Calculated properties

Ru3Rh (Pm-3m, cubic) / r2SCAN / lowest optical phonon at the zone centre (negative if imaginary) 116.3 cm⁻¹
MgInAlO4 (Imma, orthorhombic), -2.25% biaxial strain parallel to (001) / HSE06@PBE / calculated smallest direct gap 4.527 eV
Co3Al2GeO8 (Imm2), -2.25% uniaxial strain along [100] / PBE / net magnetic moment 0.09 μB/atom
ordered Ga0.5Al0.5N (P3m1, trigonal), -1% [0001] uniaxial strain / PBEsol (remark: without LO-TO splitting) / highest zone-center phonon frequency 774 cm-1
SiGeC4N8 (P-43m) / PBE / volume 22.4 Å³/atom
TiPtGe (F-43m), on the lattice of HfPtGe / GW (G0W0@PBE) / calculated smallest direct gap 1.592 eV
CrMnO4 (Cmmm) / PW91 / density of states within about 0.2 eV of the Fermi level 0.317 states/eV per atom / spin polarisation near the Fermi level -70.54 % / largest spin moment on one atom 2.411 μB
Co2Ag3Cu (P2/m) / LDA / volume 13.5 Å³/atom
Ga2AlN3 (P3m1, trigonal), ordering with P3m1 symmetry, 17% of pairs unlike / PET-OMat-S+D3(BJ) (machine-learned potential) / energy relative to the P3m1 order with 33% unlike pairs -0.441 meV/atom
ScInN2 (Cm) / PBE (remark: doubtful: it includes the strain energy of another functional's geometry) / formation energy -0.76 eV/atom
ordered Ti1.5Zr0.5NbN3 (P3m1, trigonal), at 12 GPa / r2SCAN / density of states within about 0.4 eV of the Fermi level 0.401 states/eV per atom
Rb5Ag3 (P3m1, trigonal) / PBE / density 2.619 g/cm³ / mean distance to the nearest neighbour 3.524 Å / lattice constant a 4.867 Å / lattice constant c 23.20 Å / mean distance from the Rb site to its first shell of neighbours 4.283 Å
ordered Ge0.5Si0.5O2 (I-4, tetragonal) / rigid-ion Morse (force field) (remark: doubtful) / elastic constant C44 62.72 GPa / Poisson's ratio (Hill average) 0.350 / longitudinal speed of sound in a polycrystal 8.585 km/s / transverse speed of sound in a polycrystal 4.124 km/s / elastic Debye temperature 518.5 K
Er2V3Sn5 (Cmc2_1, orthorhombic) / PBE / volume 22.5 Å³/atom
GeSi2O6 (C2, monoclinic) / PBEsol / mean electron effective mass 0.54 m_e
ordered Ga1.5Al0.5O3 (Cm, monoclinic), -3% biaxial strain parallel to (001) / LDA / energy relative to the unstrained cell 16.87 meV/atom / mean in-plane stress, positive in tension -8.539 GPa
InAl5As6 (Pmm2, orthorhombic) / r2SCAN / formation energy -0.59 eV/atom
AlBNP (P-6m2, hexagonal) / LDA (remark: without LO-TO splitting) / highest zone-center phonon frequency 1036 cm-1
HfVN2F2 (Pm, monoclinic) / HSE06 / largest spin moment on one atom 0.934 μB
ordered Mg0.75Cd0.125Zn0.125S (Cmmm, orthorhombic) / LDA / formation energy -1.35 eV/atom
ordered Hf0.5Zr0.5S2 (P-4m2, tetragonal) / PBE / calculated band gap 0.79 eV
NaInTe2 (I4/mcm, tetragonal) / PET-OMat-S+D3(BJ) (machine-learned potential) / formation energy -0.58 eV/atom
ScTaP2 (P-3m1, trigonal), +2% biaxial strain parallel to (0001) / PBEsol / strain normal to the (0001) plane -1.651 %
tetragonal WSi2 (I4/mmm), +2.4% uniaxial strain along [110] / revPBE / lowest optical phonon at the zone centre (negative if imaginary) 214.6 cm⁻¹
open-framework elemental silicon (Si24) / GW (G0W0@PBE) / calculated band gap 1.03 eV; vs expt.: band gap = 1.29 eV (powder, optical absorption edge)
CoPd2Ni (P3m1, trigonal) / PET-OMat-S (machine-learned potential) / volume 13.3 Å³/atom
RuNiSi2 (P4/mmm, tetragonal) / PBEsol / resistivity times mean free path, ρλ (along c) 20.45 10⁻¹⁶ Ω m²
RbLiO (P6_3/mmc, hexagonal) / LDA / formation energy -1.55 eV/atom
CdMnZnSe3 (Imm2, orthorhombic) / PBEsol (remark: not the ground state; doubtful: the gap is so narrow that the bands may be inverted) / hole mass (harmonic mean over directions) 0.108 m_e
Ir2Pt3PdSi3 (Amm2, orthorhombic) / PBEsol / density of states within about 0.2 eV of the Fermi level 0.425 states/eV per atom
SnCSi2O8 (P3m1, trigonal) / PBE0@PBE / calculated smallest direct gap 5.473 eV
MgSnZnO3 (P4mm) / LDA / volume 15.1 Å³/atom